DFT results

CdI2-type MgI2 (P-3m1), sheet, 2 layers by DFT (LDA) → EA 3.13 eV
gold (Au), substitutional Al atom, 1 out of 27 by DFT-PBEsol → energy of substitution -1.29 eV
Ge2SSe (P21/m) by rev-vdW-DF2 → calculated smallest direct gap 1.075 eV; vs observed: Ge2SSe (alloy, Pnma): smallest direct gap = 1.38 eV (polarised absorption and photoreflectance)
m-hafnium(IV) oxide (010) surface, film thickness 7.7 Å by DFT-PBE → calculated smallest direct gap 1.940 eV; vs observed: bulk HfO2 (monoclinic, P21/c): smallest direct gap = 5.61 eV (powder, 300 K, diffuse reflectance)
intermetallic WRuAl (P-62m) by DFT-PBE → atomic volume 15.1 A^3/atom
NbVO4 (niobium vanadium oxide) (Cmmm) by DFT-PBEsol → atomic volume 10.8 A^3/atom
ScNbB2 (scandium niobium boride) (Pmn21) by DFT (LDA) → density of states within about 0.4 eV of the Fermi energy 0.558 states/eV per atom
intermetallic PdNi (R-3m), Ni-site Co, 1 out of 16 by DFT-PBEsol → unit cell dimension a 2.652 Å, unit-cell parameter c 12.52 Å, ⟨d⟩ from the doped site to its 12 NNs 2.610 Å, per-atom volume change ΔV/V_0 0.035 %
BaPtAs (P213), (001) surface, 10.1 Å film by BLYP (remark: doubtful: it includes the strain energy of another functional's geometry) → surface formation energy 0.45 J/m²
lutetium tritelluride (LuTe3), sheet by DFT-PBE (remark: doubtful) → density of states within about 0.4 eV of the Fermi energy 0.267 states/eV per atom
BeSnAs2 (beryllium tin arsenide) (R3m), Sn-site Al, 1 out of 7 by PET-MAD-S 1.6 (machine-learned potential) → energy of substitution -0.82 eV
arsenous iodide (AsI3) (P-31m) by PBE+D3(BJ) → unit cell dimension a 7.067 Å, unit-cell parameter c 6.794 Å, ρ 5.150 g/cm3, mean NN distance 2.869 Å, average layer-to-layer distance 6.794 Å; vs observed: AsI3 (hexagonal, R-3): density = 4.73 g/cm³ (298 K)
carbon (C) (I41/amd), neutral O in an interstitial position, (001)-oriented, in-plane biaxial strain of -1%, supercell size 32 atoms by DFT-PBE → calculated maximum bandgap in the neighbourhood of the Fermi energy 4.184 eV, calculated HOMO-LUMO gap 4.184 eV; vs observed: undoped C (diamond, Fd-3m): band gap = 5.47 eV (300 K)
aluminium (Al) by DFT-r2SCAN → unit cell dimension a 3.990 Å; vs observed: a = 4.041 Å
Ta2VC3 (Immm), (010) surface, 8.7 Å film by optB88-vdW → electron work function 3.99 eV
WTe2 (Pmn21), sheet, 1 layer by PBE+D3(BJ) → formation enthalpy 0.05 eV per atom
intermetallic TiWAl6 (P4/mmm), W-site Mo, 1 out of 4 by MACE-MPA-0 (machine-learned potential) → energy of substitution -0.55 eV
aluminum orthoniobate (AlNbO4) (Pbcn), Al-site Hg, 1 out of 8 by PET-OMat-S (machine-learned potential) → energy of substitution 9.23 eV
AuAg2 (P-3m1), (0001) surface, 14.5 Å film by DFT-PBEsol → electron work function 4.71 eV
GeSiO4 (P21) by DFT-PBEsol → atomic volume 14.8 A^3/atom
InAl3P2Sb2 (010) surface (Cm), film thickness 8.4 Å by DFT-r2SCAN → VBM depth below vacuum 5.43 eV
YAl2N3 (P-3m1) by BLYP (remark: doubtful: it includes the strain energy of another functional's geometry) → formation enthalpy -1.18 eV per atom
intermetallic RhCo (001) surface (C2/m), film thickness 15.8 Å by DFT-r2SCAN → electron work function 4.67 eV
FeSi-type ruthenium monosilicide (P213), neutral Ru antisite on the Si site, 32-atom cell, Si-rich growth conditions by PET-OMat-S (machine-learned potential) → E_form 3.92 eV
LiFeP (lithium iron phosphide) (P4/nmm) by DFT-PBEsol → unit cell dimension a 3.649 Å; vs observed: a = 3.692, c = 6.031 Å (anti-PbFCl structure)
alpha-nickel sulphide (11-20) surface, film thickness 3.4 Å by DFT-PBEsol → surface formation energy 0.29 J/m²
Al2Mo4CN (P-3m1) by DFT-PBE → density of states within about 0.4 eV of the Fermi energy 0.758 states/eV per atom
YInSc3N5 (yttrium indium scandium nitride) (Cm) by DFT-r2SCAN → average electron effective mass 0.39 m_0
Te (Cmmm), (100) surface, 11.3 Å film by DFT-PBEsol → electron work function 4.69 eV; vs observed: Te (P3121): work function = 4.73 eV (thermal work function)
In2Al3As5 (Cm) by DFT-PBEsol → unit cell dimension a 7.154 Å, b 4.131 Å, unit-cell parameter c 17.04 Å
Ni2Cu3 (C2/m) by SevenNet-l3i5 (machine-learned potential) → incompressibility 159 GPa
Zn2SSe (P3m1) by DFT-PBE → formation enthalpy -0.75 eV per atom